Computed values

half-Heusler MnNiSb (F-43m) by PBE -> total magnetic moment per atom 1.33 μB/atom [experiment: saturation moment per atom 1.33 μB (C1_b half-Heusler)]
L12 Ni₃Pt by r2SCAN -> total magnetic moment per atom 0.71 μB/atom [experiment: saturation moment per atom 0.415 μB (Cu3Au type, 0 K, ordered state)]
FeNiO₂ (P4/mmm, no. 123) by HSE06 -> total magnetic moment per atom 1.50 μB/atom
CoFe2Ni (P4/mmm) by PBE -> total magnetic moment per atom 1.83 μB/atom
orthorhombic manganese phosphide (Pnma, no. 62) by PBE -> total magnetic moment per atom 0.69 μB/atom [experiment: saturation moment per atom 0.65 μB (single crystal, 0 K)]
YBiCr₂O₆ (R3, no. 146) by PBE -> total magnetic moment per atom 0.60 μB/atom
MoVS2Se2 (P-6m2), +2.4% biaxial strain in the (0001) plane by SCAN -> total magnetic moment per atom 0.17 μB/atom
NaLa4NiO8 (Cmmm) by PBE+U -> total magnetic moment per atom 0.07 μB/atom
LaBiFe₂O₆ (R32, no. 155) by PBEsol -> total magnetic moment per atom 0.58 μB/atom
Co₃PbC (Pm3̄m, no. 221) by r2SCAN -> total magnetic moment per atom 0.63 μB/atom
PdCo₃ (Fm3̄m, no. 225) by PBE -> total magnetic moment per atom 1.41 μB/atom
Sn₂FeNbO₆ (Pmm2, no. 25) by WC -> total magnetic moment per atom 0.50 μB/atom
Fe₅Ni₃ (C222, no. 21), biaxial ε_∥ = -1%, (001) plane by LDA -> total magnetic moment per atom 1.84 μB/atom [experiment: unstrained Fe0.625Ni0.375 (alloy): saturation moment per atom 1.914 μB (2 K, mean moment, mainly fcc)]
Mn₂P₂S₃Se₃ (Cm, no. 8), biaxial ε_∥ = -1%, (001) plane by LDA+U -> total magnetic moment per atom 0.00 μB/atom
Co (Fm-3m) by PBE -> total magnetic moment per atom 1.65 μB/atom [experiment: saturation moment per atom 1.751 μB (β)]
WVO₄ (Cmmm, no. 65) by PBEsol -> total magnetic moment per atom 0.35 μB/atom
K₂MnNiO₃ (P2₁2₁2₁, no. 19) by PBE+U -> total magnetic moment per atom 1.00 μB/atom
MgCo2O3 (P3m1) by PBE -> total magnetic moment per atom 1.00 μB/atom
EuTa₂O₆ (P4/mmm, no. 123), biaxial ε_∥ = -0.8%, (001) plane by PBE -> total magnetic moment per atom 0.76 μB/atom
Ta3VS10 (P4mm) by revPBE -> total magnetic moment per atom 0.07 μB/atom
HfCrN2 (P-6m2) by r2SCAN -> total magnetic moment per atom 0.58 μB/atom
SrLuFe2O5 (Pmma) by PBE+U -> total magnetic moment per atom 0.00 μB/atom
cubic perovskite BaRuO3 (Pm-3m) by optB88-vdW -> total magnetic moment per atom 0.26 μB/atom [experiment: saturation moment per atom 0.16 μB (3C cubic perovskite)]
AuVO₂ (R3̄m, no. 166), +0.75% [0001] uniaxial strain by PBE+D3(BJ) -> total magnetic moment per atom 0.25 μB/atom